Pb2FeTaO6 (I4/m); r2SCAN meta-GGA (remark: not the ground state); maximum local spin moment: 4.089 Bohr magnetons [experimental value: Pb2FeTaO6 (alloy, R3m): ordered moment = 3.08 μB (for Fe, 10 K, neutron powder diffraction)]
TlMoOI4 (C2), 2D form, 3L; r2SCAN+rVV10 (remark: not the ground state); maximum local spin moment: 0.477 Bohr magnetons